PET-OMat-S (machine-learned potential) predicts that CsCl-type CoGa has a volume of 12.0 Å³/atom. Experimentally, it has a volume of 11.92 Å³/atom (diffraction).
GFN1-xTB (tight binding) gives In2AsP [P-4m2] (+2.4% biaxial strain in the (001) plane, other dimensions held) an energy relative to the unstrained cell of 11.87 meV/atom and a mean in-plane stress, positive in tension of 2.753 GPa.